Relaxed structures from a DFT study of interstitial Ag in BaTiO3 (P4mm)

They can include metastable forms and reference structures, such as a clean host or a free molecule. Learned potentials proposed many of the starting structures, and made any amorphous part.

A periodic cell (AgBa12O36Ti12, charge +2, net moment 1 μB), relaxed in DD-RSH-CAM with forces of up to 0.13 eV/Å left:
61
Lattice="-3.972 -7.944 -4.1134 3.972 -7.944 4.1134 -7.944 3.972 4.1134" pbc="T T T"
Ti -6.046 -5.887 -2.201
Ag -3.968 -7.949 -2.055
O -1.966 -11.912 -2.033
O -7.927 -5.946 -2.022
O -3.96 -5.875 -1.974
O -1.976 -3.976 -2.025
Ba -7.969 -3.967 -0.052
Ba -3.968 -11.868 -0.032
Ba -0.043 -7.937 -0.026
Ba -3.981 -4.018 -0.018
O -1.98 -13.897 0.149
O -5.919 -9.896 0.146
O -9.914 -5.96 0.129
O -1.981 -1.994 0.144
O -1.984 -9.933 0.221
O -5.961 -5.961 0.215
O -1.978 -5.949 0.219
O -5.941 -2.012 0.156
Ba -3.947 -7.907 0.581
Ti -5.973 -9.931 1.917
Ti -9.856 -6.045 1.894
Ti -2.073 -2.062 1.92
Ti -5.972 -1.989 1.93
Ti -9.863 -1.916 1.909
O -5.929 -11.918 2.046
Ti -1.956 -9.971 1.992
O 1.941 -7.943 2.012
Ti -6.005 -5.904 1.992
Ti -1.924 -5.923 2.001
O -1.99 -11.933 2.135
O 0.021 -9.973 2.122
O -7.962 -5.972 2.12
O 0.029 -5.916 2.102
O -9.837 -3.966 2.13
O -5.99 -3.962 2.136
O -1.981 -3.952 2.132
O 0.028 -2.077 2.102
O -7.946 -1.956 2.088
O -3.959 -2.014 2.104
O -5.921 0.007 2.07
O -2.071 0 2.114
O -3.957 -9.942 2.164
O -5.972 -7.964 2.16
O -1.936 -7.939 2.181
O -3.97 -5.926 2.186
Ba -7.956 -7.985 4.047
Ba -3.989 -3.981 4.028
Ba -7.948 0.036 4.038
Ba 0.027 -7.957 4.05
Ba -3.961 -7.935 4.116
Ba -3.941 -0.006 4.063
O -6.014 -5.978 4.222
O -1.928 -5.956 4.211
O -5.985 -1.951 4.203
O -5.977 -9.948 4.263
Ti -6.035 -5.995 5.986
Ti -1.965 -6.005 5.981
Ti -6.007 -1.963 5.968
O -3.949 -5.996 6.12
O -3.978 -1.974 6.142
Ba -3.997 -3.999 7.638

A periodic cell (AgBa12O36Ti12, charge +1), relaxed in DD-RSH-CAM with forces of up to 0.21 eV/Å left:
61
Lattice="-3.972 -7.944 -4.1134 3.972 -7.944 4.1134 -7.944 3.972 4.1134" pbc="T T T"
Ti -6.011 -5.903 -2.183
Ag -3.994 -7.952 -2.143
O -3.921 -5.756 -1.974
Ba -7.965 -3.943 -0.053
Ba -3.941 -11.873 -0.041
Ba -3.968 -3.98 -0.023
O -5.896 -9.875 0.102
O -9.911 -5.932 0.136
O -5.929 -1.989 0.139
O -1.951 -13.895 0.163
O -1.962 -9.921 0.194
O -5.944 -5.949 0.183
O -1.956 -5.929 0.196
O -1.957 -1.963 0.162
Ba -3.917 -7.881 0.503
Ti -5.953 -9.904 1.879
Ti -9.901 -5.984 1.906
Ti -5.986 -1.967 1.923
Ti -2.065 -2.009 1.94
Ti -9.903 -1.937 1.918
O -5.913 -11.894 2.018
Ti -1.948 -9.96 1.973
O -7.909 -9.907 2.003
Ti -6.026 -5.898 1.97
Ti -1.94 -5.89 1.987
O -3.958 -13.84 2.087
O -1.997 -11.902 2.127
O 0.041 -9.962 2.106
O -3.945 -9.916 2.133
O -9.856 -7.955 2.079
O -5.939 -7.959 2.13
O -7.92 -5.985 2.107
O 0.055 -5.903 2.091
O -5.978 -3.961 2.116
O -1.988 -3.955 2.129
O -9.722 -3.949 2.129
O 0.081 -2.182 2.107
O -3.952 -2.028 2.103
O -7.902 -1.916 2.081
O -9.871 0.033 2.083
O -5.893 0.033 2.058
O -2.187 0.025 2.117
O -1.925 -7.934 2.155
O -3.932 -5.925 2.162
Ba -7.94 -7.974 4.045
Ba 0.044 -7.945 4.036
Ba -3.985 -3.969 4.006
Ba -7.942 0.062 4.034
Ba -3.954 -7.93 4.099
Ba -7.962 -3.946 4.082
Ba -3.959 0.023 4.062
O -5.987 -5.97 4.197
O -1.909 -5.947 4.19
O -5.968 -1.935 4.185
O -5.967 -9.936 4.266
Ti -6.008 -5.992 5.967
Ti -1.933 -5.983 5.962
Ti -6 -1.92 5.956
O -3.925 -5.972 6.103
O -5.978 -3.966 6.115
Ba -3.973 -3.974 7.615
